Calculated properties

| Compound | Symmetry | System | Method | Result | expt. |
|---|---|---|---|---|---|
| Mn2Co11Pt7 | P-1 | (1-11) facet | r²SCAN | E_surf 2.0 J/m² | - |
| YIr5 | P6/mmm | - | r²SCAN | mass density 16.92 g cm⁻³; energy relative to competing phases 133 meV/atom; cohesive energy 6.90 eV atom⁻¹; density of states at the Fermi level 1.15 per eV per atom | - |
| InNHF | P21 | - | an optimally tuned hybrid with spin-orbit coupling | calculated band-gap energy 3.3 eV | - |
| TiS | P4/nmm | - | RPA on RPBE's orbitals, for r2SCAN+rVV10's lowest face | RPA surface energy 0.34 J/m² | - |
| KSH | P21/m | - | r²SCAN | E_ST (hole) 0.59 eV; energy of the self-trapped hole level above the valence band maximum 2.42 eV | - |
| CuP15 | P21/c | - | r²SCAN | bulk modulus B_0 18 GPa | - |
| BaSrLuSi2O2S4F3 | P-4m2 | - | PBEsol, at the ground state's structure | estimated depth of the Ce³⁺ 5d level below the conduction band edge 1.09 eV | - |
| Li3Al5Te8 | P1 | (100) surface | r2SCAN+rVV10 | E_surf 0.4 J/m² | - |
| Sc2ZrTi2N5 | R-3m | - | r²SCAN | magnetization M 0.0 Bohr magnetons per atom | - |
| SmCo2P2 | I4/mmm | - | r²SCAN | formation energy per atom -1.0 eV atom⁻¹ | - |
| Sc6C3Sb2HF | P3m1 | - | r²SCAN | magnetization M 0.0 Bohr magnetons per atom | - |
| AuGe16F31 | P1 | - | r2SCAN+D4 | bulk modulus B_0 16 GPa | - |
| PbSiF6 | R-3m | - | r2SCAN+rVV10 | magnetization M 0.0 Bohr magnetons per atom | - |
| Ag2MgSiSe3S | Cm | - | r2SCAN+rVV10 | cell volume per atom 24 Å^3/atom | - |
| Ag2SnTe2Se | Cmc21 | - | r2SCAN+rVV10 | magnetization M 0.0 Bohr magnetons per atom | - |
| KNiH9C2O10 | P-1 | - | r2SCAN+U | cell volume per atom 9 Å^3/atom | - |
| Sc3IrO6 | R-3 | - | r²SCAN | cell volume per atom 12 Å^3/atom | - |
| CsGaSe3 | R-3 | - | HSE | calculated direct band gap 2.68 eV | CsGaSe3 (monoclinic, one-dimensional chains with diselenide units, P21/c): band gap = 2.17 eV (powder, UV/vis diffuse reflectance) |
| MgPdTe | F-43m | - | r2SCAN+rVV10 | mass density 6.75 g cm⁻³; cohesive energy 3.66 eV atom⁻¹; density of states at the Fermi level 0.032 per eV per atom | - |
| In2SeS2 | Cc | - | r2SCAN+rVV10 | modulus of elasticity in shear 15 GPa; Young modulus 37 GPa | - |
| Na3Ge3TaSi2O14 | P1 | - | derived from HSE06, and from the study of self-trapping (r2SCAN, with the carrier's self-interaction removed) | calculated band gap minus the self-trapped hole level depth 3.10 eV | - |
| Li3VO4 | I-43m | - | r2SCAN+U | bulk modulus B_0 101 GPa | - |
| CoHfN2 | P3m1 | (0001) facet | r²SCAN | E_surf 1.8 J/m² | - |
| InAlSb2 | P-4m2 | - | r2SCAN+rVV10 | modulus of elasticity in shear 27 GPa; Young modulus 68 GPa | - |